First-principles data

GaAl2P3 in P3m1, at 2 GPa / r2SCAN / cell parameter a 3.838 angstrom / c-axis lattice parameter 9.395 angstrom / volumetric mass density 3.002 g/cm³ / average nearest-neighbor distance 2.349 angstrom / shortest center-to-vertex distance in the Al coordination polyhedron 2.348 angstrom / longest Al bond length in the first coordination shell 2.354 angstrom
TaNbPt4Al6 in I4/mmm / PET-OMat-S (machine-learned potential) / elastic tensor component C44 77.28 GPa / isotropic Poisson ratio (VRH) 0.342 / v_L (polycrystal) 4.309 km/s / polycrystalline transverse sound velocity 2.114 km/s / θ_D from the mean sound velocity 282.5 K
silver aluminum selenide (AgAlSe2) in P3m1 / r2SCAN / average volume per atom 21.4 Å³ per atom; vs expt.: AgAlSe2 (I-42d): volume 23.83 Å³/atom (diffraction)
MnFeNi10 in C2/m / r²SCAN+rVV10 / computed band gap 0.00 eV
Sc2NiAg in P4/mmm / r2SCAN / cell parameter a 3.212 angstrom / c-axis lattice parameter 6.877 angstrom / volumetric mass density 6.003 g/cm³ / average nearest-neighbor distance 2.795 angstrom
Sr2Au4ZnGaIn2 in C222 / HSE06 / computed band gap 0.00 eV
RbHS in Cmcm, -2% biaxial strain in the (001) plane / r²SCAN+D3(BJ) / low-frequency dielectric constant 5.4
RbLiO6 in C2/m / PBEsol (remark: without LO-TO splitting) / ω_max(Γ) 1326 1/cm
HfZr3N4 in Pmmm / r2SCAN / enthalpy of formation -1.93 eV atom⁻¹
indium sulfide bromide (InSBr) in C2/m / HSE06+D3 / computed min. direct gap 3.044 eV
Au3VSSe3 in R3m / PET-OMAD-S+D3(BJ) (machine-learned potential) (remark: without LO-TO splitting) / ω_max(Γ) 364 1/cm
TaNi5 in C2/m / optB86b-vdW / mean density of states in a window of roughly ±0.2 eV centred on E_F 0.789 states/eV per atom